Ga₂CuPr(131) in Cmcm, orthorhombic, slab: large by the study of adsorption in BEEF-vdW (on RPBE's structures) -> spread of the adsorption energy of H over BEEF-vdW's ensemble 0.06 eV, spread of the adsorption energy of S over BEEF-vdW's ensemble 0.18 eV, spread of the adsorption energy of H less that of S over BEEF-vdW's ensemble 0.15 eV
ordered In₀.₅Al₀.₅Bi(102) in I4̄2d, tetragonal by DFT-r2SCAN -> surface energy 0.40 J/m2
GaS₂ in C2/m, monoclinic by DFT-HSE06 -> calculated least direct gap 1.65 eV
MoBa₂O₅ in Pnma, orthorhombic by r2SCAN+rVV10 -> bulk modulus 94 GPa
Sc3InS in Pnma, (010) surface by DFT-r2SCAN (remark: on the Sc side of (010), next to Sc) -> barrier to splitting adsorbed NH3 in r2SCAN 0.52 eV, transition-state energy for splitting NH3 in r2SCAN -0.458 eV, energy of NH3's fragments side by side in r2SCAN -2.65 eV
Zr₈MgY₇N₁₆ in P1̄, triclinic by DFT-r2SCAN -> volume 13.0 Å³/atom
diiron silicide(0001) in P3̄m1, trigonal by DFT-r2SCAN -> adsorption energy of whole NH3 in r2SCAN -1.05 eV
BeSc₃Si₃ in Imm2, orthorhombic by DFT-r2SCAN -> volume 16.9 Å³/atom
K2ZnSe2 in Ibam by DD-RSH-CAM with spin-orbit coupling -> calculated band gap 4.16 eV [lab value: band gap 3.4 eV (powder, diffuse reflectance)]
alpha-NaOH in Cmcm by the RPA on parting layers (on PBEsol's orbitals, with r2SCAN's spacing and relaxation) -> exfoliation energy by the RPA 7.9 meV/Å²
FeHfSi in Pnma, orthorhombic by DFT-PBEsol -> magnetic moment 0.00 μB/atom
Al2ZrO5 in Cmcm by a search for hops corrected in HSE06 (with a learned potential, which alone relaxed some or all structures) (remark: here with no correction for the supercell's size) -> migration barrier for interstitial Cu along the easiest path, by HSE06 0.749 eV
Ba24RhSn7O40 in I-4, (110) surface by DFT-r2SCAN -> surface energy 0.66 J/m2
CeB₂C₂ in P4/mbm, tetragonal by DFT-r2SCAN (remark: the magnetic order is undecided) -> magnetic moment 0.00 μB/atom
L10 CoPt in P4/mmm, neutral Pt vacancy by r2SCAN+rVV10 -> change of the net moment by a vacancy 0.16 μB
SnHgK₂Se₄ in I4̄2m, tetragonal by DFT-HSE06 -> calculated least direct gap 2.47 eV, calculated band gap with spin-orbit coupling 2.34 eV [lab value: SnHgK2Se4 (tetragonal): band gap 2.01 eV]